Simulation summary

BaSn₃O₄, isolated sheet by vdW-DF-cx (remark: doubtful) → theoretical smallest direct gap 2.379 eV
VReS₄, isolated sheet, in the WReS₄ lattice by GGA-PBE → valence band maximum below the vacuum level 5.57 eV
goethite (HFeO₂), non-spin-polarized by WC → density of states N(E) averaged over approximately EF ± 0.4 eV 0.787 states/eV per atom
In3Cu5O4 (C2) by r²SCAN → lattice parameter a 6.125 Å, unit-cell parameter b 7.358 Å, unit-cell parameter c 8.876 Å, volumetric mass density 6.071 g/cm3, mean nearest-neighbor separation 1.949 Å, lattice parameter β (conventional cell) 96.67 deg
AuAg₂Sn (Amm2) by MACE-MPA-0 (machine-learned potential) → formation energy per atom -0.05 eV per atom
rhombohedral graphite (C) (R-3m), started as C2/m by GGA-PBEsol (remark: doubtful: it includes the strain energy of another functional's geometry) → energy relative to the R-3m (form 1) phase -1.87 meV atom⁻¹
VSn₂PtS₈, isolated sheet, both in-plane lattice constants changed by +1.6% by GGA-PBE → net magnetization 0.08 μ_B/atom
CsRb (P4/mmm) by GGA-PBE → lattice parameter a 5.304 Å, unit-cell parameter c 7.347 Å, volumetric mass density 1.754 g/cm3, mean nearest-neighbor separation 5.250 Å, smallest first-neighbour distance of rubidium 5.250 Å, longest Rb–X distance (X = first-shell neighbor) 5.304 Å
WTiS₂Te₂ (P-6m2) by PBE+D3(BJ) → volume per atom 20.8 A^3/atom
FeCoSi4 (Fd-3m) by r²SCAN → density of states N(E) averaged over approximately EF ± 0.4 eV 0.529 states/eV per atom, total energy with respect to the R-3m-ordered phase 0.564 meV atom⁻¹
BaSrZr₂O₆ (Pmm2) by SevenNet-l3i5 (machine-learned potential) → volume per atom 15.1 A^3/atom
SnGeSeS₃ (P1), uniaxial [001] strain of -0.5% by GGA-PBEsol → longest Sn–X distance (X = first-shell neighbor) 2.539 Å, average transverse strain 0.193 %
AuBe5-type ZrNi5 (F-43m) by GGA-PBE → volume per atom 12.6 A^3/atom
TiNbAlC (P-3m1), uniaxial [1-100] strain of +2.4% by LDA (remark: doubtful: the k-mesh, or the interpolation on it, may be too coarse) → density of states N(E) averaged over approximately EF ± 0.2 eV 0.309 states/eV per atom
MgZnO₂ (R3m), uniaxial [11-20] strain of -1.2% by GGA-PBEsol → theoretical smallest direct gap 1.526 eV; vs observed: MgZnO2 (alloy, P63mc): band gap = 4.5 eV (film)
CeNi₅ (P6/mmm), P = 12 GPa, initial space group P6/mmm by r²SCAN → theoretical E_gap 0.00 eV; vs observed: CeNi5 (P6/mmm) at ambient pressure: band gap = 0 eV (a metal, no gap)
rock-salt CsF, (001) biaxial strain, ε = +3% by PBEsol+D3 → strain energy 7.792 meV atom⁻¹, average in-plane stress (tensile positive) 1.485 GPa
Ba₂TiPbO₆ (Amm2), uniaxial [100] strain of -1.5% by HSE06 → theoretical E_gap 1.88 eV
BeGeF4 (Pnma) by LAK (remark: doubtful) → hole effective mass (harmonic mean over directions) 4.363 mₑ
Nb₄C₃Si MAX phase, uniaxial [0001] strain of -3% by r²SCAN (remark: doubtful) → density of states N(E) averaged over approximately EF ± 0.4 eV 0.333 states/eV per atom, strain energy 9.862 meV atom⁻¹
Fe₂PtCo₉ (P4/mmm) by GGA-PBEsol → net magnetization 1.61 μ_B/atom
La₂GeI₂ (R-3m) by r2SCAN+D3(BJ) → formation energy per atom -1.66 eV per atom
H₁₂CuSiN₂O₆ (P-1) by r2SCAN+D3(BJ) → net magnetization 0.05 μ_B/atom
cubic HfO2 (Fm-3m) by revPBE (remark: doubtful: it includes the strain energy of another functional's geometry) → formation energy per atom -3.20 eV per atom; vs observed: HfO2 (phase not stated): formation enthalpy = -3.955 eV/atom (298.15 K, combustion calorimetry)